## WSiC2 (space group P3m1, #156), under biaxial strain of -3.6% in the (0001) plane
PBEsol results
(0001) out-of-plane strain: 1.966 %

## SnSiO4 (space group Cmmm, #65), ε_[100] = -1%, uniaxial
PBE+D3 results
strain energy: 1.223 meV per atom
uniaxial tensile stress (negative in compression): -3.742 GPa

## CoBe (space group Pm-3m, #221)
PBEsol results
magnetization M: 0.18 μB/atom

## hcp Ru (space group P63/mmc), -2.4% biaxial strain in the (11-20) plane
WC results
electronic DOS in a window of about ±0.2 eV centered on the Fermi energy: 0.769 states/eV per atom
average Fermi velocity: 6.721 10⁵ m/s
strain energy: 37.44 meV per atom
mean biaxial stress (tension positive): -19.03 GPa

## NiPt5Si3 (space group Amm2, #38), under biaxial strain of -1% in the (001) plane
PBEsol results
a: 3.450 angstrom
b lattice parameter: 11.15 angstrom
cell parameter along the c axis: 6.496 angstrom
theoretical density: 14.86 g/cm3
average nearest-neighbor distance: 2.396 angstrom
minimum first-shell distance around Si: 2.333 angstrom

## ZrHfN2 (space group P4/mmm, #123), ε_[100] = +2%, uniaxial
r2SCAN results
electronic DOS in a window of about ±0.2 eV centered on the Fermi energy: 0.303 states/eV per atom
average Fermi velocity: 10.27 10⁵ m/s
strain energy: 5.020 meV per atom
uniaxial tensile stress (negative in compression): 6.959 GPa

## copper(II) chloride (CuCl2) (space group Pnnm, #58), under biaxial strain of -2% in the (010) plane
rev-vdW-DF2 results
mean atomic volume: 22.1 Å³/atom
measured: unstrained CuCl2 (C2/m): volume = 21.92 Å³/atom (diffraction)

## LiH2N (space group P42/ncm)
SCAN results
remark: doubtful: it includes the strain energy of another functional's geometry
energy relative to the I-4 phase: 29.10 meV per atom

## RbPbBr3 (space group Pm-3m), on the lattice of RbCdBr3
PBE+D3(BJ) results
frequency of the lowest Γ-point optical mode (negative values denote imaginary frequencies): -30.37 cm⁻¹

## SnSTe (space group P-3m1, #164)
PBE+D3(BJ) results
mean atomic volume: 26.7 Å³/atom

## Zr3NbO8 (space group R-3m, #166), at a pressure of 7.5 GPa
PBEsol results
ΔV/V_0: -2.687 %

## Al2ScYN4 (space group Pmm2, #25), under biaxial strain of -3% in the (001) plane
PBE results
reciprocal of the direction-averaged inverse hole effective mass: 0.433 mₑ
strain energy: 28.77 meV per atom
mean biaxial stress (tension positive): -14.48 GPa